DFT results

In experiments on KF (Fm-3m), the volume is 19.11 Å³/atom (diffraction). HSE06 predicts that CsCl-type potassium fluoride has a volume of 16.8 Å³/atom.

r2SCAN gives Fe7Co4Si5 in Amm2 a magnetic moment per atom of 1.00 μB per atom.